compound; symmetry; system; theory; result; expt.
monoclinic ordered Sn0.25Ge0.25Si0.5O2; C2; -; PBEsol; "cell parameter a 7.136 Å; cell parameter along the b axis 7.122 Å; c 7.250 Å; ρ_calc 3.385 g/cm3; average nearest-neighbor distance ⟨d_NN⟩ 1.668 Å; ∠(a, c) of the conventional cell 90.00 deg"; -
K2TeO3; P-3; -4.5% biaxial strain in the (0001) plane; PBEsol; "cell parameter a 6.001 Å; c 7.202 Å; ρ_calc 3.753 g/cm3; average nearest-neighbor distance ⟨d_NN⟩ 2.130 Å; shortest center-to-vertex distance in the O coordination polyhedron 1.870 Å; longest center-to-vertex distance in the O coordination polyhedron 1.870 Å"; unstrained K2TeO3 (P-3): a = 6.279, c = 7.069 Å (diffraction)
orthorhombic Ni2FeMo; Pmmm; -; PBEsol; "cell parameter a 2.544 Å; cell parameter along the b axis 3.673 Å; c 5.014 Å; ρ_calc 9.542 g/cm3; average nearest-neighbor distance ⟨d_NN⟩ 2.466 Å"; -
B4 MgS; -; -1.6% biaxial strain in the (0001) plane; PBEsol; "cell parameter a 3.961 Å; c 6.529 Å; ρ_calc 2.110 g/cm3; average nearest-neighbor distance ⟨d_NN⟩ 2.429 Å; shortest center-to-vertex distance in the S coordination polyhedron 2.429 Å; longest center-to-vertex distance in the S coordination polyhedron 2.446 Å"; unstrained MgS (Fm-3m): density = 2.68 g/cm³ (pycnometry)
InGa4P5; R3m; at 1.5 GPa; PBEsol; "cell parameter a 3.881 Å; c 47.74 Å; ρ_calc 4.388 g/cm3; average nearest-neighbor distance ⟨d_NN⟩ 2.354 Å; shortest center-to-vertex distance in the P coordination polyhedron 2.329 Å; longest center-to-vertex distance in the P coordination polyhedron 2.520 Å"; -
orthorhombic NiNaK2As2; Ibam; -; PBE; "cell parameter a 6.910 Å; cell parameter along the b axis 14.53 Å; c 6.426 Å"; -
monoclinic LaAu3SiAl; P2/m; -; PBE; "cell parameter a 5.403 Å; cell parameter along the b axis 4.465 Å; c 5.621 Å; ρ_calc 10.83 g/cm3; average nearest-neighbor distance ⟨d_NN⟩ 2.790 Å; ∠(a, c) of the conventional cell 117.4 deg"; -
trigonal HfSSe; P3m1; +3% biaxial strain in the (0001) plane; r2SCAN+D3(BJ); "cell parameter a 3.793 Å; c 23.79 Å; ρ_calc 6.487 g/cm3; average nearest-neighbor distance ⟨d_NN⟩ 2.613 Å; shortest center-to-vertex distance in the Se coordination polyhedron 2.672 Å; longest center-to-vertex distance in the Se coordination polyhedron 2.686 Å"; -